Calculated properties

At the GGA-PBEsol level, ZnHOF (Cm) shows a V/N of 10.0 Å^3/atom. In experiments on ZnHOF (Pnma), the volume is 9.38 Å³/atom (diffraction).
At the HSE06 hybrid DFT level, ordered CdSe<sub>0.6</sub>Te<sub>0.4</sub> (Imm2, No. 44) (-0.8% biaxial strain in the (010) plane) shows a calculated E<sub>g</sub> (direct) of 1.292 eV, an energy difference ΔE with respect to the unstrained lattice of 0.925 meV/atom and an average in-plane stress (tensile positive) of -0.589 GPa. In experiments on CdSe0.6Te0.4 (hexagonal, P63mc), the band gap is 1.55 eV (film, optical absorption).